DFT results

## pyrite-type PdSb2
GGA-PBE results
remark: without LO-TO splitting
top optical phonon: 181 cm-1

## AgZnSi in P-6m2
PET-MAD-S 1.6 (machine-learned potential) results
volume: 16 Å³/atom

## ordered WS1.5Se0.5 in P-3m1, #164
HSE results
remark: doubtful: it includes the strain energy of another functional's geometry
energy relative to the P3m1 order: 0.625 meV/atom

## scheelite-type SrMoO4 in I41/a, +1.5% shear strain between [001] and [110]
HSEsol results
calculated band gap: 5.1 eV

## MgCdZn2O4 in P3m1
HSE06@PBE results
calculated band gap: 1.9 eV

## W2Mo2SeS7 in Cm, #8
rev-vdW-DF2 results
hole mass (harmonic mean over directions): 0.706 m_e

## ordered Ge0.75Si1.25C in Pm, #6
GGA-PBEsol results
remark: doubtful: it includes the strain energy of another functional's geometry
energy of formation: 0.5 eV/atom

## HgZnSSe in P3m1, #156, +1.6% biaxial strain parallel to (0001), zero out-of-plane strain
GGA-PBEsol results
remark: without LO-TO splitting
top optical phonon: 298 cm-1

## zinc nickel oxide (ZnNi3O4) in R-3m, #166, +2% biaxial strain parallel to (0001), zero out-of-plane strain
GGA-PBEsol results
net moment: 0.0 μB/atom

## sodium platinum cobalt fluoride (NaPtCoF6) in P42nm, #102
r²SCAN results
net moment: 0.2 μB/atom

## hcp Cu in P63/mmc, -1.6% biaxial strain in the (0001) plane
GGA-PBEsol results
calculated band gap: 0.0 eV
observed: unstrained Cu (Fm-3m): band gap 0 eV (a metal, no gap)

## antiperovskite Cr3GaN in Pm-3m, +2% biaxial strain in the (001) plane
GGA-PBEsol results
density: 7.172 g/cm³
mean distance to the nearest neighbour: 2.055 Å
shortest distance from N to its first shell of neighbours: 1.869 Å
longest distance from N to its first shell of neighbours: 1.927 Å
strain normal to the (001) plane: -1.030 %

## intermetallic SrAl3Ga in Cmmm, #65
GGA-PBE results
density of states within about 0.4 eV of the Fermi level: 0.296 states/eV per atom
energy relative to the I-4m2 order: -30.39 meV/atom

## ordered Sn0.5Si0.5C4 in P1, #1, ordered, space group P1, 80% unlike pairs
GFN1-xTB (tight binding) results
remark: doubtful
hole mass (harmonic mean over directions): 1.089 m_e

## MoO3 in Ama2, on the lattice of CrO3
r2SCAN+D3(BJ) results
remark: doubtful
calculated band gap: 3.0 eV
observed: unstrained MoO3 (orthorhombic layered, Pnma): band gap 3.0 eV

## indium sulfide (In2S3) in R-3m, #166, (0001) plane strained biaxially by -1.5%
HSE06@PBE results
calculated smallest direct gap: 1.693 eV
observed: unstrained In2S3 (β, I41/amd): smallest direct gap 2.03 eV (300 K, optical)

## Sc2Al2C2Si in R3m, #160
GGA-PBEsol results
density of states within about 0.2 eV of the Fermi level: 0.548 states/eV per atom

## sodium copper fluoride (Na2CuF4) in P21/c, #14, (100) plane strained biaxially by +0.75%
PET-OMat-S (machine-learned potential) results
energy relative to the unstrained cell: 0.356 meV/atom
mean in-plane stress, positive in tension: 0.596 GPa

## ordered Ta0.25Nb0.75O2 in Cmmm, #65, under uniaxial strain of +1% in the [001] direction, other dimensions fixed
GGA-PBEsol results
density of states within about 0.4 eV of the Fermi level: 0.477 states/eV per atom
energy relative to the unstrained cell: 1.287 meV/atom
uniaxial stress, positive in tension: 3.464 GPa

## PbSb2O6-type SrSb2O6, (0001) plane strained biaxially by +3%
GGA-PBE results
energy relative to the unstrained cell: 21.19 meV/atom
mean in-plane stress, positive in tension: 7.472 GPa

## C14 ZrMn2
LDA results
remark: doubtful
volume: 13 Å³/atom

## Bi2Te2S, 2D sheet, +2.4% uniaxial strain along the shortest lattice vector
GGA-PBE results
calculated smallest direct gap: 1.058 eV

## InBP2 in P-4m2, #115, (001) plane strained biaxially by +1%
GGA-PBE results
remark: without LO-TO splitting
top optical phonon: 623 cm-1

## ordered Sc0.5Al0.5N in P4/mmm, #123, (110) plane strained biaxially by +2%
GW (G0W0@PBE) results
calculated band gap: 1.7 eV